crystal & space group & functional & result & experiment \\
\hline
La2IrO6 & P2/c & r2SCAN meta-GGA & maximum local magnetic moment 0.85 Bohr magnetons; saturation magnetization 0.00 T; E(lowest non-FM order) − E(FM) -198 meV per magnetic atom & - \\
CrSbF$_8$ & C222$_1$ & r²SCAN+U & maximum local magnetic moment 2.38 Bohr magnetons; saturation magnetization 0.00 T; E(lowest non-FM order) − E(FM) -22 meV per magnetic atom & - \\
FeMo$_2$O$_6$ & P$\bar{4}$2$_1$m & r²SCAN+U & maximum local magnetic moment 3.95 Bohr magnetons; saturation magnetization 0.00 T; E(lowest non-FM order) − E(FM) -75 meV per magnetic atom & - \\
Cs$_4$Co$_3$FeO$_8$ & Cm & r²SCAN+U & maximum local magnetic moment 3.63 Bohr magnetons; saturation magnetization 0.00 T; E(lowest non-FM order) − E(FM) -198 meV per magnetic atom & - \\
CrV$_2$O$_5$ & Cc & r2SCAN meta-GGA & maximum local magnetic moment 2.43 Bohr magnetons; saturation magnetization 0.87 T; absolute value of the spin polarization at E$_F$ 100 %; E(lowest non-FM order) − E(FM) 24 meV per magnetic atom & - \\
GdHBr & R3m & r²SCAN+rVV10 & maximum local magnetic moment 7.05 Bohr magnetons; saturation magnetization 1.55 T; E(lowest non-FM order) − E(FM) 10 meV per magnetic atom & - \\
BaFe$_2$Se$_4$ & Cccm & r2SCAN meta-GGA & maximum local magnetic moment 3.38 Bohr magnetons; saturation magnetization 0.00 T; E(lowest non-FM order) − E(FM) -546 meV per magnetic atom & BaFe2Se4 (I4/m): ordered moment 2.09 μB (for Fe, 2 K, neutron powder diffraction) \\
CaCo2RhB2 & Cmmm & r2SCAN meta-GGA & maximum local magnetic moment 0.48 Bohr magnetons; saturation magnetization 0.00 T; absolute value of the spin polarization at E$_F$ 0.0 %; E(lowest non-FM order) − E(FM) -9 meV per magnetic atom & - \\